Calculated properties

barium titanium sulfide (BaTiS$_{3}$) (P4mm, #99)
functional: MACE-MPA-0 (machine-learned potential)
atomic volume: 22.8 Å³/atom
expt.: BaTiS3 (P63/mmc): volume = 22.92 Å³/atom (diffraction)

thiospinel nickel cobalt sulfide, under biaxial strain of -3.6% in the (110) plane, other dimensions fixed
functional: DFT-PBEsol
remark: doubtful
E(ε) − E(0): 43.12 meV per atom

RuCo2NiSi8 (Cmmm), -1% biaxial strain in the (001) plane
functional: DFT-PBEsol
longest center-to-vertex distance in the Co coordination polyhedron: 2.318 Å
out-of-plane strain ε$_{⊥}$ for the (001) orientation: 1.047 %

TaWSe4, sheet, +0.5% uniaxial strain in its plane, at right angles to a shortest lattice vector
functional: PW91
work function Φ: 5.31 eV

LuPtBi (P$\bar{4}$3m, #215)
functional: optB86b-vdW
remark: doubtful
mean density of states in a window of roughly ±0.4 eV centred on E$_{F}$: 0.557 states/eV per atom

NiMn2SnO6 (R3), +3% biaxial strain in the (0001) plane
functional: DFT-PBE
out-of-plane strain ε$_{⊥}$ for the (0001) orientation: -2.981 %

In4P2AsSb (Cm)
functional: DFT-r2SCAN
atomic volume: 28.7 Å³/atom

ordered W$_{0.5}$Mo$_{0.5}$O$_{3}$, 2D slab
functional: DFT (LDA)
remark: doubtful
electron affinity χ: 8.90 eV

thallous oxide (Tl$_{2}$O), 2D slab
functional: HSE06@PBE
ionization potential (IP): 5.33 eV

β-silicon nitride, uniaxial strain ∥ [0001]: +2.25%
functional: DFT-PBE
atomic volume: 10.8 Å³/atom
expt.: unstrained Si3N4 (P63/m): volume = 10.39 Å³/atom (200 K, diffraction)

FeNiP (Pm, #6), -2% (010) biaxial strain
functional: DFT-PBEsol
theoretical bandgap energy: 0.00 eV

CrCo$_{3}$Tl$_{2}$Se$_{4}$ (P$\bar{4}$m2, #115), shear strain of +2.4% between the [110] and [001] directions
functional: DFT (LDA)
remark: doubtful
net magnetic moment μ: 0.37 μB/atom

ordered Hf$_{0.8}$Zr$_{0.2}$N (R$\bar{3}$m, #166), -0.5% (0001) biaxial strain
functional: DFT-PBEsol
mean density of states in a window of roughly ±0.2 eV centred on E$_{F}$: 0.314 states/eV per atom
E(ε) − E(0): 0.882 meV per atom
avg. in-plane stress (+ = tension): -2.419 GPa

CuInI$_{4}$ (R$\bar{3}$m, #166), under biaxial strain of +3% in the (0001) plane, other dimensions fixed
functional: PBE+D3(BJ)
mean nearest-neighbour (NN) spacing: 2.970 Å
shortest In–neighbor distance in the first coordination shell: 3.089 Å
longest center-to-vertex distance in the In coordination polyhedron: 3.093 Å

Ta$_{2}$Cr$_{3}$NbC$_{6}$ (Pmmm, #47), uniaxial strain ∥ [010]: +0.75%
functional: PET-OMat-S (machine-learned potential)
E(ε) − E(0): 0.892 meV per atom
uniaxial stress (+ tensile, − compressive): 3.580 GPa

WRuO4 (Cmmm), -1% biaxial strain in the (010) plane
functional: DFT-PBE
mean density of states in a window of roughly ±0.2 eV centred on E$_{F}$: 0.458 states/eV per atom
E(ε) − E(0): 4.600 meV per atom
avg. in-plane stress (+ = tension): -6.557 GPa

NaSrIn3P4 (P-43m)
functional: RPBE+D3
formation energy per atom: -0.34 eV/atom

rutile stannic oxide, under biaxial strain of +1.6% in the (001) plane, other dimensions fixed
functional: DFT-PBEsol
lowest q = 0 optical phonon frequency ν$_{opt}$ (minus sign if imaginary): 123.3 1/cm

Cr$_{3}$Ni$_{9}$O$_{16}$ (P$\bar{4}$m2, #115)
functional: PBE+U
a: 5.876 Å
cell length c: 8.346 Å

Ti3Nb2Al3 (P63/mcm), -0.75% biaxial strain in the (10-10) plane
functional: PET-MAD-S 1.6 (machine-learned potential)
atomic volume: 17.3 Å³/atom

LiBGeO$_{4}$ (I$\bar{4}$, #82)
functional: DFT-PBEsol
remark: doubtful
hole conductivity effective mass (directional harmonic mean): 4.067 m_0

copper(II) oxide (CuO) (P4$_{2}$/mmc, #131)
functional: PBEsol+D3
mean density of states in a window of roughly ±0.2 eV centred on E$_{F}$: 0.552 states/eV per atom
mean Fermi speed: 3.038 10⁵ m/s

hexagonal Sb$_{2}$Ge$_{2}$Te$_{5}$ (P$\bar{3}$m1, #164)
functional: vdW-DF-cx
remark: doubtful: it includes the strain energy of another functional's geometry
formation energy per atom: -0.13 eV/atom
expt.: formation enthalpy = -96.16 kJ/mol (layered tetradymite-like, 298 K, silver-saturated, extrapolated from 455-505 K, EMF of galvanic cells)

ZrSSe, sheet
functional: DFT-PBE
formation energy per atom: -1.47 eV/atom

zinc sulphide (ZnS) (P6$_{3}$mc, #186)
functional: DFT-PBE
atomic volume: 20.1 Å³/atom
expt.: ZnS (8-layer polytype, P63mc): volume = 19.71 Å³/atom (diffraction)

In$_{3}$SbBi$_{2}$ (Pmm2, #25)
functional: DFT-PBEsol
a: 4.807 Å
b-axis length: 14.71 Å
cell length c: 4.877 Å
mass density: 8.518 g/cm^3
mean nearest-neighbour (NN) spacing: 3.056 Å
shortest Sb–neighbor distance in the first coordination shell: 3.027 Å

Se (P3121)
functional: SevenNet-l3i5+D3(BJ) (machine-learned potential)
atomic volume: 25.3 Å³/atom
expt.: volume = 27.10 Å³/atom (diffraction)

Al$_{4}$NPAs$_{2}$ (P$\bar{4}$2m, #111)
functional: GFN1-xTB (tight binding)
remark: without LO-TO splitting
highest-frequency Γ mode without LO–TO splitting: 404 1/cm

In$_{3}$AlN$_{3}$As (R3m, #160)
functional: PET-MAD-S 1.6 (machine-learned potential)
formation energy per atom: -0.25 eV/atom

VSnS$_{4}$ (C2/m, #12), uniaxial strain ∥ [001]: +2.4%, transverse dimensions constant
functional: PBE+D3(BJ)
net magnetic moment μ: 0.11 μB/atom

NbNiGe2Si2 (C2), at 5 GPa
functional: PET-OMat-S (machine-learned potential)
atomic volume: 14.5 Å³/atom

CdMgZn$_{2}$Se$_{4}$ (P$\bar{4}$2m, #111), +2.4% (110) biaxial strain
functional: WC
theoretical smallest direct gap: 0.834 eV